Compound, Space group, System, Method, Remark, Result, expt.
trigonal KNiAu3C6N6, P312, -, GW (G0W0 from r2SCAN), -, theoretical widest band gap in the vicinity of the Fermi level 3.545 eV; theoretical electronic gap between occupied and empty levels 3.545 eV, -
rhombohedral Po2Bi2Se, R-3m, "Se_Bi^0 defect, supercell size: 35 atoms", vdW-DF-cx, -, theoretical widest band gap in the vicinity of the Fermi level 0.210 eV; theoretical electronic gap between occupied and empty levels 0.000 eV, -
cubic Rh3Sn, Pm-3m, "In_Sn defect, 1 out of 8", PET-OMat-S (machine-learned potential), -, energy of substitution 0.5 eV, -
monoclinic K3TaNb2O9, Pm, "N_O defect (site 3 of 9), 1 out of 18", TASK, -, total magnetic moment per cell 1.006 μB; largest local spin magnetic moment μ_spin 0.608 μB, -
monoclinic Zr5NbC6, C2/m, "Si_C defect (site 2 of 2), 1 out of 18", HSE, -, energy of substitution 2.8 eV, -
cubic Ta3Mo(110) slab, Fm-3m, 4.6-Å-thick slab, r²SCAN, -, electron work function 4.6 eV, -
CaLaS2, P4/mmm, "(110) surface, 17.2 Å film", GGA-PBEsol, -, average DOS within approximately ±0.2 eV of the Fermi level 0.308 states/eV per atom, -
rhombohedral Cu3Al2Te6, R3, -, GAM, doubtful: it includes the strain energy of another functional's geometry, formation energy 0.1 eV per atom, -
rhombohedral B5SbAs4, R3m, "V_B^0 defect (site 3 of 5), supercell size: 30 atoms", GGA-PBEsol, -, average outward relaxation of the first-neighbor shell around the defect -0.048 angstrom; maximum change in position of a host atom 0.057 angstrom, -
monoclinic InGa2P3, C2/m, -, HSE, -, cell length a 13.34 angstrom; unit cell dimension b 3.940 angstrom; c 11.28 angstrom; theoretical density 4.326 g/cm3; mean nearest-neighbor separation 2.319 angstrom; lattice angle β of the conventional cell 116.0 degrees, -
MgZn2SSe2, Imm2, "(010) surface, 10.0 Å film", HSE, -, ionization potential (IP) 6.5 eV, -
triclinic RbSb2Se4, P-1, -, r²SCAN, -, volume per atom 32 Å³ per atom, -
cubic In3GaAs4, Pm-3m, -, r²SCAN, -, volume per atom 22 Å³ per atom, -
orthorhombic hafnium diselenide, Pca21, -, r²SCAN, -, volume per atom 23 Å³ per atom, -
monoclinic Bi3InSb2Te9, Cm, "ultrathin sheet, layer number N = 1", r2SCAN+D3(BJ), -, hole effective mass (harmonic mean over directions) 0.491 m_e, -
K2CuBrCl6, I4/mmm, -, MACE-MPA-0 (machine-learned potential), -, formation energy -1.1 eV per atom, -
CsAcS2, R-3m, -, HSE, -, theoretical direct band gap 3.713 eV, -
ZrAuGa, Pnma, "(110) surface, 6.9 Å film", GGA-PBEsol, -, specific surface energy 1.9 J/m^2, -
RuRh7Pt4, P-3m1, "Au substituting for Rh (site 4 of 4), 3.57% Au", WC, -, average DOS within approximately ±0.4 eV of the Fermi level 1.459 states/eV per atom, -
rhombohedral tetracesium lead hexabromide, -, "Bi_Pb defect, 1 out of 4", GGA-PBEsol, -, energy of substitution 2.2 eV, -
rhombohedral TlGaF6, R-3, -, mBEEF, -, theoretical widest band gap in the vicinity of the Fermi level 3.548 eV; theoretical electronic gap between occupied and empty levels 3.548 eV, -
HfTi2GeO8, Immm, "(001) surface, 9.8 Å film", LDA+U, -, EA 5.4 eV, -
tetragonal HfNb4N5(100) slab, I4/m, 10.5-Å-thick slab, HSE, -, theoretical band-gap energy 0.0 eV, -
hexagonal MgCdZnS3(10-10) slab, P63mc, 10.3-Å-thick slab, HSE, -, ionization potential (IP) 4.9 eV, -
MgZn7S4Se4, P3m1, "neutral Li interstitial, 48-atom cell, from the pure elements", r2SCAN+D3(BJ), doubtful: it includes the strain energy of another functional's geometry, energy of formation 0.9 eV, -
cubic YbNi2Sn, Pm-3m, -, PET-OMat-S (machine-learned potential), -, volume per atom 17 Å³ per atom, YbNi2Sn (Fm-3m): volume = 16.04 Å³/atom (diffraction)
tetragonal UCuAs2, P4/nmm, -, PBEsol+SOC, -, magnetic moment per atom 0.4 μB/atom, "saturation moment per atom = 0.3175 μB (single crystal, magnetisation)"
monoclinic Y3Fe7Si2, C2/m, -, GGA-PBEsol, -, cell length a 8.795 angstrom; unit cell dimension b 5.078 angstrom; c 8.284 angstrom, -
cubic Co4InS8(001) slab, F-43m, 14.4-Å-thick slab, PET-OMat-S (machine-learned potential), -, specific surface energy 0.4 J/m^2, -
tetragonal Cr4Fe5(110) slab, I4/mmm, 11.8-Å-thick slab, MEAM (force field), -, specific surface energy 2.2 J/m^2, -
tetragonal Fe8N, I4/mmm, -, GGA-PBEsol, -, cell length a 5.571 angstrom; c 6.142 angstrom; theoretical density 8.027 g/cm3; mean nearest-neighbor separation 2.007 angstrom; shortest nearest-neighbor distance 1.801 angstrom, "a = 5.72, c = 6.29 Å (α'', 293 K), density = 7.5 g/cm³ (x-ray density)"
monoclinic La2Pt6Pd2P, Cm, "V_Pt^0 defect (8-fold site), supercell size: 33 atoms, reference: pure elements", HSE, doubtful: it includes the strain energy of another functional's geometry, energy of formation 2.3 eV, -